PBE gives W4Se5Te3 [Cm, #8] (remark: doubtful) an electron effective mass of 0.43 m_e.
r2SCAN gives La4Y2O9 [C2/m, #12] (ε_biax = -1.5% in the (100) plane) an electron effective mass of 1.24 m_e.
PBEsol predicts that wurtzite ZnS [P63mc] has an electron effective mass of 0.17 m_e. Experiment gives it an electron mass of 0.28 m_e (experimental value quoted from Madelung's 1992 compilation).
r2SCAN predicts that Pb2HfSnO6 [P4mm, #99] has an electron effective mass of 0.35 m_e.